DFT results

tetragonal Pt$_4$NiCu$_5$ (P4/mmm) by OFR2 => D(E) averaged from about 0.2 eV below to about 0.2 eV above E$_F$ 0.983 states/eV per atom, spin polarization around the Fermi energy -21.83 %, largest atomic spin magnetic moment 0.329 μB
4H-Ag (P6$_3$/mmc) by r²SCAN => unit-cell edge length a 2.891 Å, ρ 10.34 g/cm³ [observed: a = 2.886, c = 10 Å (diffraction); Ag (Fm-3m): density = 10524 kg/m³ (293 K)]
Zr3Se2 (I4/mmm), at 1.5 GPa by r2SCAN+D3(BJ) => unit-cell edge length a 3.610 Å, unit-cell parameter c 16.09 Å, ρ 6.837 g/cm³, average nearest-neighbor distance ⟨d$_{NN}$⟩ 2.739 Å, shortest Se–X distance (X in the first shell) 2.722 Å, d$_{max}$ from Se to its first coordination shell 2.808 Å
orthorhombic C$_{10}$H$_6$As$_4$O$_4$ (Fmmm) by rVV10 => mean atomic volume 15 Å3/atom